Calculated properties

HfZrS2Se2 (space group P-3m1, trigonal), (0001) biaxial strain, ε∥ = +2%, ε⊥ = 0 by LDA (VWN) -> computed band gap 0.25 eV
Al2SbAs (space group R3m, rhombohedral), under biaxial strain of -0.8% in the (0001) plane by HSE06@PBE -> computed band gap 1.01 eV
HfZrTi2Si8 (space group Amm2, orthorhombic), under biaxial strain of -1% in the (001) plane by r2SCAN -> computed band gap 0.00 eV
cubic lanthana by PBE0 -> computed band gap 5.68 eV; vs experiment: La2O3 (C-form, Ia-3): optical gap 5.6 eV (film, onset of strong absorption, UV absorption edge)
ScIn4AlN6 (space group Cm, monoclinic) by r2SCAN -> computed band gap 1.08 eV
VCoSi (space group Pnma, orthorhombic) by rVV10 -> computed band gap 0.00 eV
manganese chromite (space group I4_1md, tetragonal), under biaxial strain of -1.5% in the (100) plane by PBEsol -> computed band gap 0.99 eV; vs experiment: unstrained MnCr2O4 (Fd-3m): band gap 2.5 eV (single crystal, 10 K, optical conductivity onset from reflectivity)
FeB3N4 (space group P-6m2, hexagonal), pressurized to 1.5 GPa by PBE+D3(BJ) -> computed band gap 0.00 eV
CdHgSSe (space group Pmm2, orthorhombic) by vdW-DF-cx (remark: doubtful: the gap is so narrow that the bands may be crossed or inverted) -> computed band gap 0.08 eV
normal spinel magnesium orthostannate by HSE06@PBE -> computed band gap 3.53 eV
NaGaSe2 (space group I-42d, tetragonal) by PBEsol+D3 -> computed band gap 1.77 eV
PtAgNiAl (space group Pmmm, orthorhombic) by SCAN -> computed band gap 0.00 eV
Sr3HfTi2O9 (space group P4/mmm, tetragonal), under biaxial strain of -1% in the (001) plane by rVV10 -> computed band gap 1.73 eV
hexagonal lanthanum oxysulfide (space group P-3m1, trigonal) by HSE06@PBE -> computed band gap 4.46 eV
W3MoO12 (space group I4mm, tetragonal), pressurized to 3 GPa by PBEsol -> computed band gap 0.35 eV
InAl2GaPAs3 (space group Pm, monoclinic), under biaxial strain of +1% in the (001) plane by PBE -> computed band gap 0.76 eV